{"compound": "K3VO4", "space_group": "I-42m", "system": "-1% biaxial strain in the (001) plane", "method": "PET-OMat-S (machine-learned potential)", "V/N [Å^3/atom]": 21, "expt.": "unstrained K3VO4 (I-42m): volume = 17.82 Å³/atom (diffraction)"}
{"compound": "brookite titanium dioxide", "method": "HSE06", "V/N [Å^3/atom]": 11, "expt.": "volume = 10.72 Å³/atom (diffraction)"}
{"compound": "K₂Li₄BiAs", "space_group": "#25", "method": "HSE06", "V/N [Å^3/atom]": 26}
{"compound": "bismuthinite (bismuth(III) sulfide)", "method": "r2SCAN+D3(BJ)-ATM", "V/N [Å^3/atom]": 25, "expt.": "volume = 25.35 Å³/atom (diffraction)"}